Al3O4 [Imma], at 6 GPa by r²SCAN → density of states within about 0.4 eV of the Fermi level 0.178 states/eV per atom
SrFeO2 [P4/mmm], +2.4% biaxial strain in the (001) plane by GGA-PBEsol → theoretical band gap 0.00 eV
Cs2LiLaCl6 [P4/mmm], P4/mmm order with 67% unlike pairs by CHGNet 0.3.0 (machine-learned potential) → energy relative to the Fm-3m order 59.68 meV/atom
Ba2TiTaO6 [P4/mmm] by GGA-PBEsol → density of states within about 0.2 eV of the Fermi level 0.221 states/eV per atom
wurtzite InN [P63mc] by rev-vdW-DF2 (remark: doubtful) → shear modulus (Hill average) 50.54 GPa, Young's modulus (Hill average) 133.4 GPa, elastic constant C11 197.6 GPa, elastic constant C12 97.71 GPa, elastic constant C13 77.82 GPa, elastic constant C33 211.5 GPa; vs measured: C12 104 GPa (wurtzite, 300 K); InN (P63mc): C11 225 GPa (film, grazing-incidence inelastic x-ray scattering), C13 108 GPa (film, grazing-incidence inelastic x-ray scattering), C33 265 GPa (film, grazing-incidence inelastic x-ray scattering)
ordered KCl0.5I0.5 [P4/mmm], at 1 GPa by GGA-PBE → volume 32.8 Å³ per atom
TiYAl2O6 [P4/mmm] by r²SCAN (remark: doubtful: it includes the strain energy of another functional's geometry) → formation energy -3.09 eV per atom
MnFePd3Ni3 [Pmmm], +2.4% uniaxial strain along [010] by r²SCAN → magnetic moment 1.30 μB per atom
NbC [P-6m2] by rSCAN → density of states within about 0.2 eV of the Fermi level 0.794 states/eV per atom, mean Fermi velocity 3.730 10⁵ m/s
Hg6ZnSeTe6 [R3m], -1% uniaxial strain along [0001] by PET-OMAD-S (machine-learned potential) → energy relative to the unstrained cell 0.506 meV/atom, uniaxial stress, positive in tension -0.514 GPa
Ge2Ga2Te5 [P-3m1], -2.4% biaxial strain in the (0001) plane by DFT-LDA → volume 25.2 Å³ per atom
Ga2AlAs2Sb [I-4m2], +0.5% biaxial strain in the (001) plane by PET-MAD-S 1.6 (machine-learned potential) (remark: without LO-TO splitting) → highest zone-center phonon 358 cm⁻¹
Mg2AsH [R-3m], at 10 GPa by AM05 (remark: doubtful) → density of states within about 0.2 eV of the Fermi level 0.037 states/eV per atom
Mn2HgSn [Pmmm], +4.5% biaxial strain in the (100) plane by DFT-LDA → magnetic moment 0.00 μB per atom
MgHfTi2 [Pmm2], at 8 GPa by GGA-PBE → density of states within about 0.2 eV of the Fermi level 1.221 states/eV per atom
ordered Mg0.5Zn0.5O [P3m1], +3.6% uniaxial strain along [0001], other dimensions held by GW (G0W0 from PBE) → theoretical smallest direct gap 3.201 eV; vs measured: Mg0.5Zn0.5O (alloy, P63mc): band gap 4.5 eV (film)